DFT results

TeO3 (space group R-3c), +2.25% shear strain between [0001] and [11-20] by HSE06+D3(BJ) => calculated smallest valence-to-conduction band gap at the same k-point 2.771 eV
NaLiClI (space group R3m), at 0.5 GPa by r2SCAN => calculated smallest valence-to-conduction band gap at the same k-point 3.999 eV
tetragonal MgO2Sn (space group P4mm), 2 GPa by LDA (VWN) => calculated smallest valence-to-conduction band gap at the same k-point 1.715 eV
hexagonal GaInO6Y2 (space group P-6m2), -2% (0001) biaxial strain by PBE0@PBE => calculated smallest valence-to-conduction band gap at the same k-point 4.932 eV
cubic H6K2Pt (space group Fm-3m) by GW (G₀W₀@PBE) => calculated smallest valence-to-conduction band gap at the same k-point 6.571 eV
rhombohedral GaInP2 (space group R3m), using the InGaAs2 cell parameters by PBEsol (remark: doubtful: the gap is so narrow that the bands may be crossed or inverted) => calculated smallest valence-to-conduction band gap at the same k-point 0.110 eV [lab value: unstrained Ga0.5In0.5P (CuPt-ordered, R3m): band gap = 1.85 eV (298 K, ordered alloy, smallest gap observed)]
trigonal Pt3S4Se2 (space group P-3m1), -1.5% (0001) biaxial strain by rVV10 => calculated smallest valence-to-conduction band gap at the same k-point 0.590 eV
orthorhombic CuS2Sb (space group Pnma), under +5.4% shear between [100] and [001] by HSE06 => calculated smallest valence-to-conduction band gap at the same k-point 1.735 eV [lab value: unstrained CuS2Sb (Pnma): smallest direct gap = 1.45 eV (powder, diffuse reflectance)]